First-principles data

* Re2C (P6_3/mmc): r2SCAN+D4 volume 11.5 Å3/atom
* PrH2 (Fm-3m): optB88-vdW volume 14.2 Å3/atom [expt.: volume = 13.99 Å³/atom (diffraction)]
* full-Heusler Ru2MnSi: HSE06+D3 (remark: in its own antiferromagnetic order) magnetization M 0.00 μ_B/atom
* sulvanite-type Cu3NbS4: PBEsol a-axis lattice constant 5.422 Å [expt.: a = 5.5 Å (X-ray diffraction)]
* Heusler Mn2VGa (Fm-3m): BLYP volume 12.8 Å3/atom [expt.: volume = 14.15 Å³/atom (diffraction)]
* fcc Cu: SCAN volume 11.3 Å3/atom [expt.: volume = 11.83 Å³/atom (diffraction)]
* L12 ScRh3: revTPSS ΔH_f -0.58 eV/atom [expt.: formation enthalpy = -0.536 eV per atom (give or take 0.015, by direct synthesis calorimetry)]
* ferroelectric SrBi2Nb2O9: revPBE a-axis lattice constant 25.594 Å, length of lattice vector b 5.690 Å, length of lattice vector c 5.764 Å [expt.: a = 25, b = 5.506, c = 5.506 Å (diffraction, on the paper's own axes)]